orthorhombic yttrium hafnium nitride Y3HfN4 (space group Cmmm) / PBEsol / ρ(300 K): 14.3 μΩ-cm
rhombohedral cobalt iridium fluoride CoIrF6 (space group R-3), external pressure of 3 GPa / r²SCAN / mean atomic volume: 11.5 Å³/atom
CdHfN2 (space group R-3m) / PET-OMat-S (machine-learned potential) / ΔHf: -0.77 eV/atom
hexagonal Ba-In compound BaIn5 (space group P6/mmm) / LDA (VWN) / density of states N(E) averaged over approximately EF ± 0.2 eV: 0.509 states/eV per atom
orthorhombic titanium vanadium silicide TiVSi2 (space group Pmn2_1) / PBEsol (remark: without LO-TO splitting) / maximum zone-center phonon frequency (no LO-TO splitting): 480 1/cm
trigonal CaMg2PAs (space group P3m1) / GLLB-SC / directionally averaged hole effective mass (harmonic mean): 0.403 m₀
Ti3AlCN MAX phase (space group P-3m1) / r²SCAN / mean atomic volume: 12.3 Å³/atom
A15 V3Au / PET-MAD-S 1.6 (machine-learned potential) / mean atomic volume: 14.2 Å³/atom [measured: V3Au (Pm-3m): volume = 15.57 Å³/atom (diffraction)]
hexagonal NaBC (space group P6_3/mmc), (0001)-plane biaxial strain: -3% / r2SCANh / calculated bandgap energy: 1.52 eV
tetragonal Zn-Ti-Ga compound ZnTiGa2 (space group P4/mmm) / HSE06 / density of states N(E) averaged over approximately EF ± 0.2 eV: 0.212 states/eV per atom / mean Fermi velocity ⟨vF⟩: 8.925 10⁵ m/s
orthorhombic Nb-Ta-Mo compound Nb2TaMo (space group Pmmm), in the Nb2WMo lattice / PBEsol / lowest optical-branch frequency at the BZ center (negative for an imaginary mode): 158.0 1/cm
cubic Li-Sc-Cu-Al compound LiScCuAl (space group F-43m) / HSE06 / mean atomic volume: 15.2 Å³/atom
hexagonal Hf-Pd-Zn compound HfPdZn4 (space group P6/mmm) / MACE-MPA-0 (machine-learned potential) / G_VRH: 46.14 GPa / Young's modulus (Voigt–Reuss–Hill average): 121.6 GPa / second-order elastic constant C11: 203.5 GPa / second-order elastic constant C12: 75.81 GPa / second-order elastic constant C13: 74.42 GPa / second-order elastic constant C33: 151.5 GPa
tetragonal Ti2PdNiZn2In2 (space group P-4m2), in the Zr2PdNiZn2In2 lattice / PBEsol / density of states N(E) averaged over approximately EF ± 0.2 eV: 0.570 states/eV per atom
Cs2RbBr3F6 (space group C2/m) / PBEsol / average distance d_avg from Rb to the 6 nearest atoms: 2.826 angstrom / average distance d_avg from Cs to the 6 nearest atoms: 2.995 angstrom
monoclinic hafnium zirconium sulfide HfZr2S6 (space group C2/m) / PBEsol / directionally averaged hole effective mass (harmonic mean): 0.548 m₀ / G_VRH: 32.29 GPa / Young's modulus (Voigt–Reuss–Hill average): 79.45 GPa / highest Γ-point phonon frequency of the simulation cell: 400.6 1/cm / ΔE_mix vs. C2/m ZrS2 and C2/m HfS2: -0.352 meV/atom / Poisson's ratio (Hill): 0.230
hexagonal potassium lithium telluride KLiTe (space group P-6m2) / PBEsol / low-frequency dielectric constant: 8.3
CrCo5 (space group Cmmm) / PET-OMat-S (machine-learned potential) / mean atomic volume: 10.9 Å³/atom
Co2Sn3Pb (space group Fmm2), at 4 GPa / rev-vdW-DF2 / density of states N(E) averaged over approximately EF ± 0.2 eV: 0.532 states/eV per atom
rhombohedral ordered In0.5Al1.5O3 (space group R-3) / ωB97X / calculated direct band gap: 10.88 eV
tetragonal MgZnSi2P4 (space group I-4) / PET-MAD-S 1.6+D3(BJ) (machine-learned potential) / K0: 82 GPa
trigonal cadmium cobalt oxide CdCo2O3 (space group P3m1) / r²SCAN (remark: not the ground state) / ρ: 5.887 g/cm³ / average nearest-neighbor distance ⟨dNN⟩: 1.984 angstrom / a: 3.308 angstrom / c-axis lattice parameter: 8.285 angstrom / avg. NN distance at the Co site (4 neighbors): 1.987 angstrom
GaAlB2N4 (space group Amm2), -1.6% biaxial strain in the (001) plane / PBEsol / calculated direct band gap: 3.233 eV
monoclinic Zn2Si2PAs3 (space group C2), (001)-plane biaxial strain: +3% / PBEsol / E_strain: 16.61 meV/atom / average in-plane stress (σxx + σyy)/2 (tensile > 0): 4.158 GPa
WSe4 (space group P4/mcc) / HSE06 (remark: doubtful) / density of states N(E) averaged over approximately EF ± 0.2 eV: 0.251 states/eV per atom
Sn3TeSe5 (space group R3), -1.5% biaxial strain in the (0001) plane / LDA (remark: doubtful: the gap is so narrow that the bands may be crossed or inverted) / calculated direct band gap: 0.397 eV
Nb3Rh (space group Fm-3m) / PBEsol / K0: 217 GPa
monoclinic AuSbS2 (space group Cm) / rSCAN (remark: doubtful: it includes the strain energy of another functional's geometry) / ΔHf: 0.01 eV/atom
CdHgBe2Te4 (space group P3m1) / HSE06 / calculated direct band gap: 1.321 eV
tetragonal strontium silver sulfide SrAg2S2 (space group I4/mmm), in the BaAg2S2 lattice / PBE0 / calculated direct band gap: 1.995 eV
Hf2RuNi (space group P4/mmm) / PBEsol / K0: 185 GPa
cubic perovskite CsCaCl3 (space group Pm-3m) / HSE06 / calculated bandgap energy: 6.66 eV